First-principles data

formula	space group	case	functional	result	experiment
rhombohedral AlYO3	R-3	-	RPBE	volume 11.8 Å³/atom	AlYO3 (P63/mmc): volume = 12.34 Å³/atom (diffraction)
monoclinic Al2PtCo	P2/m	+1.5% shear deformation between [100] and [010]	GGA-PBEsol	mean distance to the nearest neighbour 2.501 Å; shortest distance from Al to its first shell of neighbours 2.478 Å; longest distance from Al to its first shell of neighbours 3.046 Å	-